First-principles data

Q: What does HSE06 give for Mg3Mn2HgS6 (space group P3m1) (remark: not the ground state)?
A: The lowest q = 0 optical phonon frequency ν_opt (minus sign if imaginary) is 28.21 1/cm.

Q: What does optB88-vdW give for N (space group C2221) (at 2 GPa)?
A: The lowest q = 0 optical phonon frequency ν_opt (minus sign if imaginary) is 60.70 1/cm.

When unstrained BaO (Fm-3m) is measured, the thermal conductivity is 2.3 W/(m K) (300 K) and the thermal conductivity is 3 W/(m K) (ceramic, 298 K).
Task: estimate the GGA-PBEsol result for NiAs-type barium monoxide (space group P6₃/mmc) (+1% biaxial strain in the (10-10) plane).
Answer: lowest q = 0 optical phonon frequency ν_opt (minus sign if imaginary) 79.01 1/cm, direction-averaged lattice contribution to the thermal conductivity at 300 K 3.585 W m-1 K-1, phonon thermal conductivity perpendicular to the c-axis at 300 K 3.364 W m-1 K-1, lattice contribution to the c-axis thermal conductivity at 300 K 4.026 W m-1 K-1 and mean κ_lat of the monoisotopic crystal at T = 300 K 3.591 W m-1 K-1

Q: What does GGA-PBEsol give for TiWPtAl₅ (space group Pmm2)?
A: The lowest q = 0 optical phonon frequency ν_opt (minus sign if imaginary) is 90.96 1/cm, the λep is 0.575 and the electron mean free path (EMFP) at 300 K is 3.800 nm.

Task: estimate the LDA result for NiSiP (space group F4̄3m).
Answer: lowest q = 0 optical phonon frequency ν_opt (minus sign if imaginary) 228.0 1/cm

Q: What does r²SCAN give for bismuth sodium titanate (space group Imm2) (remark: doubtful: two programs disagree under PBEsol)?
A: The lowest q = 0 optical phonon frequency ν_opt (minus sign if imaginary) is -70.94 1/cm.

Task: estimate the LDA result for PtNi₂Ge₃ (space group P4/mmm).
Answer: lowest q = 0 optical phonon frequency ν_opt (minus sign if imaginary) 37.84 1/cm

Task: estimate the GGA-PBEsol result for CuSn₂ (space group Pnnm).
Answer: lowest q = 0 optical phonon frequency ν_opt (minus sign if imaginary) 49.93 1/cm

Task: estimate the r²SCAN result for Pt2Mo-type MoNi₂ (-3% biaxial strain in the (001) plane).
Answer: lowest q = 0 optical phonon frequency ν_opt (minus sign if imaginary) 172.7 1/cm

Task: estimate the r²SCAN result for YPtAs (space group P6₃mc).
Answer: lowest q = 0 optical phonon frequency ν_opt (minus sign if imaginary) 63.62 1/cm

Q: What does HISS give for Y₂BiO₂ (space group I4/mmm) (+4.5% uniaxial strain along [100], other dimensions held)?
A: The lowest q = 0 optical phonon frequency ν_opt (minus sign if imaginary) is 47.72 1/cm.

Task: estimate the PET-OMat-S (machine-learned potential) result for Y₄InGaN₆ (space group P2/m).
Answer: lowest q = 0 optical phonon frequency ν_opt (minus sign if imaginary) -66.35 1/cm

Task: estimate the r²SCAN result for Ca₂Cu₂In (space group Immm) (on the lattice of Ba2Cu2In).
Answer: lowest q = 0 optical phonon frequency ν_opt (minus sign if imaginary) 63.23 1/cm

Task: estimate the r²SCAN result for MgTi₂Sn (space group P4/mmm).
Answer: lowest q = 0 optical phonon frequency ν_opt (minus sign if imaginary) 169.8 1/cm

Q: What does SevenNet-l3i5 (machine-learned potential) give for SrAg5In (space group I-4m2)?
A: The lowest q = 0 optical phonon frequency ν_opt (minus sign if imaginary) is 51.18 1/cm.

Q: What does r²SCAN give for SrLa₂PbO₆ (space group R3̄)?
A: The lowest q = 0 optical phonon frequency ν_opt (minus sign if imaginary) is 111.8 1/cm, the relative permittivity εr (electronic contribution, averaged over directions) is 4.270, the directionally averaged long-wavelength refractive index is 2.066 and the signed birefringence (nε − nω) is -0.046.

Q: What does SevenNet-l3i5+D3(BJ) (machine-learned potential) give for Sn₃S₂Se₄ (space group P3m1) (+1% uniaxial strain along [0001], other dimensions held)?
A: The lowest q = 0 optical phonon frequency ν_opt (minus sign if imaginary) is 18.82 1/cm.

Task: estimate the vdW-DF2 result for atokite (Pd₃Sn) (+2.4% biaxial strain in the (001) plane).
Answer: lowest q = 0 optical phonon frequency ν_opt (minus sign if imaginary) 61.27 1/cm

Task: estimate the PET-OMat-S (machine-learned potential) result for Ba₄Mg₂PdAuSn₄ (space group Imm2).
Answer: lowest q = 0 optical phonon frequency ν_opt (minus sign if imaginary) 40.24 1/cm

Experimentally, ZnGeN2 (alloy, P63mc) has a refractive index of 2.35 (film, at 632.8 nm, rutile prism coupling).
Task: estimate the GGA-PBEsol result for chalcopyrite zinc germanium nitride.
Answer: lowest q = 0 optical phonon frequency ν_opt (minus sign if imaginary) 165.6 1/cm, relative permittivity εr (electronic contribution, averaged over directions) 6.136 and directionally averaged long-wavelength refractive index 2.477

Task: estimate the PET-MAD-S 1.6+D3(BJ) (machine-learned potential) result for HfZrSnS₆ (space group Cm) (+2% biaxial strain in the (001) plane).
Answer: lowest q = 0 optical phonon frequency ν_opt (minus sign if imaginary) 50.55 1/cm

Task: estimate the GGA-PBEsol result for Ru₃As₇P₅ (space group P1) (+1% uniaxial strain along [010]).
Answer: lowest q = 0 optical phonon frequency ν_opt (minus sign if imaginary) 116.3 1/cm

Q: What does rVV10 give for Nb₃MoS₈ (space group R3m) (+3% biaxial strain in the (0001) plane)?
A: The lowest q = 0 optical phonon frequency ν_opt (minus sign if imaginary) is 91.04 1/cm.

Q: What does r²SCAN give for Ga₄NP₂As (space group I4̄2m) (+3.6% shear strain between [110] and [001])?
A: The lowest q = 0 optical phonon frequency ν_opt (minus sign if imaginary) is 108.1 1/cm.

Task: estimate the SevenNet-l3i5 (machine-learned potential) result for ScAuC2 (space group Amm2) (remark: doubtful: it relaxed to a cell whose proportions differ from the given one's by over 8%).
Answer: lowest q = 0 optical phonon frequency ν_opt (minus sign if imaginary) -157.8 1/cm

Q: What does GGA-PBEsol give for CsIBr2 (space group R-3m)?
A: The lowest q = 0 optical phonon frequency ν_opt (minus sign if imaginary) is 35.33 1/cm, the relative permittivity εr (electronic contribution, averaged over directions) is 3.967, the directionally averaged long-wavelength refractive index is 1.992 and the signed birefringence (nε − nω) is 0.612.

Q: What does rVV10 give for CaTlSeCl (space group R3m)?
A: The lowest q = 0 optical phonon frequency ν_opt (minus sign if imaginary) is 58.86 1/cm.

Task: estimate the PET-OMat-S (machine-learned potential) result for Ga₄C₃ (space group R3̄m) (-1.6% biaxial strain in the (0001) plane).
Answer: lowest q = 0 optical phonon frequency ν_opt (minus sign if imaginary) 92.19 1/cm

Task: estimate the PET-OMat-S (machine-learned potential) result for Rb₄STe (space group R3̄m).
Answer: lowest q = 0 optical phonon frequency ν_opt (minus sign if imaginary) 40.31 1/cm

Task: estimate the GGA-PBEsol result for AgTaCl₆ (space group R3̄).
Answer: lowest q = 0 optical phonon frequency ν_opt (minus sign if imaginary) 46.92 1/cm, relative permittivity εr (electronic contribution, averaged over directions) 5.196 and directionally averaged long-wavelength refractive index 2.280

Task: estimate the GGA-PBEsol result for Ta2Hf5 (space group I4/mmm).
Answer: lowest q = 0 optical phonon frequency ν_opt (minus sign if imaginary) 49.73 1/cm

Q: What does GGA-PBEsol give for RuIrGeSi (space group Cmmm)?
A: The lowest q = 0 optical phonon frequency ν_opt (minus sign if imaginary) is 47.03 1/cm.